hexagonal ordered Zr0.5Ti0.5O2 [No. 186] / DFT (PBEsol) (remark: doubtful) / calculated smallest direct gap 3.978 eV [measured: Zr0.5Ti0.5O2 (alloy, Pbcn): band gap 3.65 eV (diffuse reflectance at room temperature)]